{"formula": "YTc₂", "sg": "Fd3̄m", "lab value": "YTc2 (P63/mmc): volume 18.43 Å³/atom (diffraction)", "xc": "r2SCAN meta-GGA", "cell volume per atom [A^3/atom]": 18.4}
{"formula": "Li2Pd2H3", "sg": "Cmmm", "xc": "r2SCAN meta-GGA", "cell volume per atom [A^3/atom]": 8.8}
{"formula": "VFe₄CoSi₂", "sg": "R3m", "xc": "r2SCAN meta-GGA", "cell volume per atom [A^3/atom]": 11.0}
{"formula": "ordered InSe₀.₂₅S₀.₇₅", "sg": "R3m", "xc": "r²SCAN+rVV10", "cell volume per atom [A^3/atom]": 27.1}
{"formula": "KNbS2", "sg": "P21/m", "lab value": "KNbS2 (P63/mmc): volume 19.65 Å³/atom (diffraction)", "xc": "r²SCAN+rVV10", "cell volume per atom [A^3/atom]": 20.3}
{"formula": "Mo₂Tc", "sg": "I4/mmm", "case": "spin polarization neglected", "xc": "r2SCAN meta-GGA", "cell volume per atom [A^3/atom]": 15.2}
{"formula": "MnTe", "sg": "P4/nmm", "lab value": "MnTe (P63/mmc): volume 26.62 Å³/atom (diffraction)", "xc": "r²SCAN+rVV10", "cell volume per atom [A^3/atom]": 28.8}
{"formula": "BaNb₂O₆", "sg": "P4mm", "lab value": "BaNb2O6 (P21/c): volume 13.86 Å³/atom (diffraction)", "xc": "r2SCAN meta-GGA", "cell volume per atom [A^3/atom]": 14.6}
{"formula": "LiTi₄O₅", "sg": "I4/m", "xc": "r2SCAN meta-GGA", "cell volume per atom [A^3/atom]": 9.2}
{"formula": "SbBr₃", "sg": "R3̄c", "lab value": "SbBr3 (P212121): volume 34.39 Å³/atom (diffraction)", "xc": "r2SCAN meta-GGA", "cell volume per atom [A^3/atom]": 33.1}
{"formula": "K₄Sn₃Nb₈O₂₄", "sg": "R3m", "xc": "r2SCAN meta-GGA", "cell volume per atom [A^3/atom]": 13.3}
{"formula": "Sr2Ac3N3H4", "sg": "I4/mmm", "xc": "r2SCAN meta-GGA", "cell volume per atom [A^3/atom]": 18.4}
{"formula": "CsAuSi₂Br₆", "sg": "Pa3̄", "xc": "r2SCAN meta-GGA", "cell volume per atom [A^3/atom]": 34.2}
{"formula": "BiZrNbO6", "sg": "Pna21", "xc": "HSEsol", "cell volume per atom [A^3/atom]": 12.9}
{"formula": "B₃ON₂F", "sg": "P2₁", "xc": "r²SCAN+rVV10", "cell volume per atom [A^3/atom]": 10.2}
{"formula": "4H-SnS₂", "xc": "r²SCAN+rVV10", "cell volume per atom [A^3/atom]": 23.1}
{"formula": "SiB₄P₃", "sg": "P4̄3m", "xc": "r2SCAN meta-GGA", "cell volume per atom [A^3/atom]": 11.9}
{"formula": "V₃Mn₃Si₂", "sg": "R32", "xc": "r2SCAN meta-GGA", "cell volume per atom [A^3/atom]": 12.0}
{"formula": "YAlTeO₆", "sg": "P3̄1c", "xc": "r2SCAN meta-GGA", "cell volume per atom [A^3/atom]": 11.8}
{"formula": "VMnFe₂", "sg": "F4̄3m", "xc": "r2SCAN meta-GGA", "cell volume per atom [A^3/atom]": 12.3}
{"formula": "GeSi₂N₄", "sg": "Fd3̄m", "xc": "DFT (PBEsol)", "cell volume per atom [A^3/atom]": 8.8}
{"formula": "RuSi2", "sg": "Cmce", "xc": "r2SCAN meta-GGA", "cell volume per atom [A^3/atom]": 13.9}
{"formula": "LuScH2O2", "sg": "P-4m2", "xc": "r2SCAN meta-GGA", "cell volume per atom [A^3/atom]": 10.6}
{"formula": "HfPd₈", "sg": "I4/mmm", "xc": "r2SCAN meta-GGA", "cell volume per atom [A^3/atom]": 15.3}
{"formula": "Mo₂IrB₂", "sg": "Pnnm", "lab value": "volume 11.20 Å³/atom (diffraction)", "xc": "r2SCAN meta-GGA", "cell volume per atom [A^3/atom]": 11.2}
{"formula": "VWReS₆", "sg": "P6₃/m", "xc": "r²SCAN+rVV10", "cell volume per atom [A^3/atom]": 17.8}
{"formula": "Ta₂Zn₃Al₁₄Si", "sg": "R3̄m", "xc": "r2SCAN meta-GGA", "cell volume per atom [A^3/atom]": 15.7}
{"formula": "LiSb₃Te₂", "sg": "P3̄m1", "xc": "r²SCAN+rVV10", "cell volume per atom [A^3/atom]": 28.4}
{"formula": "NaSr2MgRe2O9", "sg": "P4/mmm", "xc": "r2SCAN meta-GGA", "cell volume per atom [A^3/atom]": 12.1}
{"formula": "LaGd₄Y₃O₈Te₂F₄", "sg": "Amm2", "xc": "r2SCAN meta-GGA", "cell volume per atom [A^3/atom]": 16.6}
{"formula": "Ca₄RuSi", "sg": "P4/nmm", "xc": "r2SCAN meta-GGA", "cell volume per atom [A^3/atom]": 31.8}
{"formula": "Ni₁₁BeGe₄", "sg": "I4₁/amd", "xc": "r2SCAN meta-GGA", "cell volume per atom [A^3/atom]": 10.9}